First-principles data

formula & symmetry & method & remark & result & experiment \\
\hline
monoclinic AsPSe3 & #14 & hybrid DFT (HSE06) & - & calculated E_gap 2.1 eV & - \\
monoclinic BaCuC & #12 & DFT (r2SCAN) & - & D_calc 4.98 g/cc; crystal binding energy relative to isolated atoms 4.50 eV per atom; DOS at E_F 0.54 per eV per atom & - \\
Y2ZrNi2 & R-3 & DFT (r2SCAN) & - & net magnetization 0.0 μB per atom & - \\
cubic ZrHg3 & #221 & DFT-PBE & - & D_calc 13.09 g/cc; crystal binding energy relative to isolated atoms 1.76 eV per atom; DOS at E_F 0.88 per eV per atom & - \\
trigonal K2Si4O9 & #147 & DFT (r2SCAN) & - & D_calc 2.30 g/cc; signed distance to the hull of all other phases (positive above) 21 meV/atom; crystal binding energy relative to isolated atoms 5.90 eV per atom & K2Si4O9 (phase not stated): density 2.335 g/cm³ \\
CePd2Ga3 & P6/mmm & DFT (r2SCAN) & - & V/N 18 Å³/atom & volume 17.88 Å³/atom (diffraction) \\
chalcopyrite In0.5Ga0.5P & - & hybrid DFT (HSE06) & - & calculated E_gap 2.0 eV & In0.5Ga0.5P (alloy, F-43m): band gap 1.9 eV (298 K, direct, random alloy (disordered Ga/In)) \\
orthorhombic MgCoAs & #62 & DFT-PBEsol & the magnetic order is undecided & net magnetization 0.0 μB per atom & - \\
Ta4SeS & P4mm & rev-vdW-DF2 & - & net magnetization 0.0 μB per atom & - \\
ZnNiF6 & P21/c & r2SCAN+rVV10 & - & ΔH_f -2.1 eV per atom & - \\
system (HF)2(HCl)(NH2F) & - & counterpoise-corrected MP2/CBS with CCSD(T) correction for pairs & - & percentage of the interaction energy beyond two-body terms 31.6 %; binding energy of the most weakly bound molecule 40.6 kJ/mol & - \\
solid solution of 8 mol% GaSb in GaAs, Zn-doped at a level of 10^19.35 cm⁻³, grown under hydrogen (10^−1 bar, 500 °C, anion share 0.2) and thermally annealed at 400 °C & - & VASP (PBEsol with hybrid band edges) & - & common logarithm of the number of holes per cubic centimeter 19.32; acceptor depth 0.0214 eV; log10 of the compensating charge density in cm⁻³ 17.83; thermodynamic supersaturation 0.208 eV & - \\